{"formula": "L10 ZnPt", "experimental value": "volume = 14.40 Å³/atom (diffraction)", "xc": "MS-PBEl", "mean atomic volume [A^3/atom]": 14}